C₈H₈As₂Se₂ in #15, at a pressure of 3 GPa; rVV10; volume per atom 11.9 Å³ per atom
calcium magnesium yttrium oxide CaMgY₂O₈ in #8; LDA; calculated electronic band gap 0.00 eV
barium calcium fluoride Ba₂CaF₆ in #139; PET-MAD-S 1.6 (machine-learned potential); volume per atom 16.9 Å³ per atom
Y2ZnSnO6 in C2/m; HSE06; electron effective mass 0.42 m0
SrMg2Cd2 in I4/mmm; GGA-PBEsol; lowest zone-center optical phonon frequency (negative if imaginary) 71.47 1/cm
barium yttrium manganese phosphide BaYMn₄P₄ in #123, at a pressure of 4.5 GPa; r²SCAN; N(E) within ~0.2 eV of EF 0.371 states/eV per atom; spin polarisation near the Fermi level -9.60 %; maximum site-projected spin moment 2.020 Bohr magnetons
CoAu7Si2 in I4/mmm, on the lattice of CoPt7Si2; r²SCAN; average nearest-neighbour interatomic distance 2.517 Å; average distance from the Au site to its first coordination shell 2.666 Å
Y-Ti-Au compound Y₂TiAu₆ in #191; LDA; maximum site-projected spin moment 0.001 Bohr magnetons
C₁₂H₄Cl₄S₄ in #14, at a pressure of 3 GPa; HSE06+D3(BJ); volume per atom 12.6 Å³ per atom [experimental value: C12H4Cl4S4 (P21/c) at ambient pressure: volume = 14.94 Å³/atom (123 K, diffraction)]
tungsten molybdenum telluride WMo₂Te₆ in #12, biaxial ε∥ = -1.2%, (001) plane; rVV10; strain energy per atom 2.149 meV per atom; ⟨σ∥⟩ (tension positive) -1.062 GPa
Ti-Mn-Fe compound Ti₄Mn₃Fe in #139, -0.8% [001] uniaxial strain; GGA-PBEsol; volume per atom 12.5 Å³ per atom
hafnium nickel germanide HfNi₆Ge₆ in #191, biaxially strained by +1.5% in the (0001) plane, cell otherwise fixed; LDA; N(E) within ~0.4 eV of EF 0.601 states/eV per atom